Computed values

Experiment gives WO3 (P21/c) a volume of 13.22 Å³/atom (diffraction). Within PBEsol, monoclinic tungsten trioxide (P21/c, No. 14) is found to have a volume of 13.7 Å³ per atom.
Experimentally, TiSi (orthorhombic, Pnma) has a density of 4.34 g/cm³ (printed as specific gravity). Within PBE, TiSi (titanium monosilicide) (Cmmm, No. 65) is found to have a lattice constant a of 3.657 Å, a lattice constant b of 4.181 Å, a lattice constant c of 3.811 Å, a density of 4.329 g/cm³, a mean distance to the nearest neighbour of 2.641 Å and a shortest distance from Ti to its first shell of neighbours of 2.641 Å.
Within WC, PdNi2 (Immm) is found to have a magnetic moment of 0.55 μB per atom.
Within PBEsol, PtCoNi2Si4 (platinum cobalt nickel silicide) (Pm, No. 6) (under uniaxial strain of +0.8% in the [010] direction) is found to have a density of states within about 0.2 eV of the Fermi level of 0.280 states/eV per atom, an energy relative to the unstrained cell of 0.196 meV/atom and a uniaxial stress, positive in tension of 0.854 GPa.
Within PBE+D3(BJ), ordered In0.5Ga0.5Se (P-6m2, No. 187) is found to have a shear modulus (Hill average) of 15.83 GPa, a Young's modulus (Hill average) of 39.99 GPa, an elastic constant C11 of 74.27 GPa, an elastic constant C12 of 21.57 GPa and an elastic constant C13 of 10.74 GPa.
In the lab, SnSSe (alloy, P-3m1) shows a band gap of 1.59 eV (nanostructure, diffuse reflectance). SnSSe (C2/m, No. 12) was studied in r2SCAN+rVV10, where its calculated band gap equals 1.12 eV.
intermetallic RuRh3 (P63/mmc, No. 194) was studied in PBE, where its formation energy equals 0.04 eV per atom.
In experiments on unstrained BN (P-6m2), the optical gap is 6.04 eV (deep-UV cryogenic micro-photoluminescence of the exciton). Within HSE06@PBE, BN (P-6m2) (-1.6% biaxial strain in the (0001) plane) is found to have a calculated band gap of 5.77 eV.
HfTiN2 (P4/mmm) was studied in MACE-MPA-0 (machine-learned potential), where its bulk modulus equals 267 GPa.
Within PBEsol, TiPdNi2Si8 (titanium palladium nickel silicide) (Cmmm, No. 65) is found to have a formation energy of -0.33 eV per atom.
Within PBEsol, YScLa2O6 (yttrium scandium lanthanum oxide) (P-3m1, No. 164) (remark: doubtful) is found to have a hole mass (harmonic mean over directions) of 2.781 m_e.
Y2AgCuCl8 (yttrium silver copper chloride) (P-4, No. 81) was studied in HSEsol, where its calculated band gap equals 4.53 eV.
Experiment gives Mg3P2 (Ia-3) a band gap of 1.6 eV (approximate value). Within rSCAN, Mg3P2 (Pn-3m) is found to have a calculated band gap of 1.39 eV.
Within PBE, MgAgAs-type LuAuSn (under uniaxial strain of +1.6% in the [001] direction) is found to have a density of states within about 0.2 eV of the Fermi level of 0.082 states/eV per atom, an energy relative to the unstrained cell of 1.691 meV/atom and a uniaxial stress, positive in tension of 1.378 GPa.
GeSn3S5Se3 (Pm, No. 6) ((001) biaxial strain, ε = +0.8%) was studied in PBE+D3(BJ), where its volume equals 22.9 Å³ per atom.
Within PBE, CdZnSn2O6 (cadmium zinc tin oxide) (R3, No. 146) ((0001) biaxial strain, ε = -1.6%) is found to have a hole mass (harmonic mean over directions) of 2.361 m_e, an energy relative to the unstrained cell of 6.556 meV/atom and a mean in-plane stress, positive in tension of -5.019 GPa.
Experimentally, unstrained Nd2CuO4 (I4/mmm) has a volume of 13.57 Å³/atom (293 K, diffraction). Within LDA, Nd2CuO4 (neodymium cuprate) (I4/mmm, No. 139) (under uniaxial strain of +1.5% in the [001] direction) is found to have a volume of 12.4 Å³ per atom.
Na2CaSnO4 (C2/m) (-0.8% biaxial strain in the (010) plane) was studied in PET-OMAD-S (machine-learned potential), where its energy relative to the unstrained cell equals 0.863 meV/atom and its mean in-plane stress, positive in tension equals -1.372 GPa.
HfV3O8 (hafnium vanadium oxide) (Cmmm, No. 65) was studied in PBE, where its calculated band gap equals 0.00 eV.
Within SevenNet-0 (machine-learned potential), CuCo2O3 (copper cobalt oxide) (I4/mmm, No. 139) (remark: not the ground state; doubtful: it relaxed to a cell whose proportions differ from the given one's by over 8%) is found to have an elastic constant C44 of 36.01 GPa, a Poisson's ratio (Hill average) of 0.414, a longitudinal speed of sound in a polycrystal of 5.640 km/s, a transverse speed of sound in a polycrystal of 2.156 km/s and an elastic Debye temperature of 341.8 K.
Within r2SCAN, a sheet of As2S3 (arsenic trisulfide) (using the As2Se3 cell parameters) is found to have an electron affinity of 5.01 eV.
Within r2SCAN, ordered Mg0.5Zn0.5O (Cm, No. 8) (P = 6 GPa) is found to have a longest distance from Mg to its first shell of neighbours of 1.945 Å and a change in volume of -3.912 %.
Hf2CN (R-3m, No. 166) ((0001) biaxial strain, ε = -0.5%) was studied in PBEsol, where its density of states within about 0.2 eV of the Fermi level equals 0.219 states/eV per atom, its mean Fermi velocity equals 9.111 10⁵ m/s, its energy relative to the unstrained cell equals 1.049 meV/atom and its mean in-plane stress, positive in tension equals -2.853 GPa.
Ag2InGaO4 (silver indium gallium oxide) (P2/m, No. 10) was studied in PBE, where its volume equals 14.0 Å³ per atom.
VCr2AlO6 (vanadium chromium aluminum oxide) (R3, No. 146) ((0001) biaxial strain, ε = +2%) was studied in HSEsol (remark: not the ground state), where its calculated band gap equals 3.11 eV.
Within PET-OMat-S (machine-learned potential), CaSnPbCl6 (calcium tin lead chloride) (P312, No. 149) is found to have a shear modulus (Hill average) of 10.88 GPa, a Young's modulus (Hill average) of 28.93 GPa, an elastic constant C11 of 43.77 GPa, an elastic constant C12 of 25.31 GPa, an elastic constant C13 of 22.14 GPa and an elastic constant C33 of 32.06 GPa.
LuScSi2O7 (C2, No. 5) (P = 8 GPa) was studied in TPSS, where its hole mass (harmonic mean over directions) equals 2.369 m_e.
Nb2Si3C3Sn2 (P3m1) was studied in LDA, where its density of states within about 0.2 eV of the Fermi level equals 0.698 states/eV per atom.
Within PBE+D3(BJ), Li2TiWF12 (lithium titanium tungsten fluoride) (R-3m, No. 166) ((0001) biaxial strain, ε = +3%) is found to have an energy relative to the unstrained cell of 3.844 meV/atom and a mean in-plane stress, positive in tension of 1.664 GPa.
CdZnSiO4 (Imma, No. 74) was studied in PBEsol (remark: doubtful), where its hole mass (harmonic mean over directions) equals 1.450 m_e.
Ca2ScVO6 (I4/m) (-1% biaxial strain in the (001) plane) was studied in HSE06, where its calculated band gap equals 2.94 eV.
Within r2SCAN, Al4P3As (Cm) is found to have a lattice constant a of 12.95 Å, a lattice constant b of 3.905 Å, a lattice constant c of 6.763 Å, a density of 2.720 g/cm³, a mean distance to the nearest neighbour of 2.377 Å and a β of the conventional cell of 100.0 °.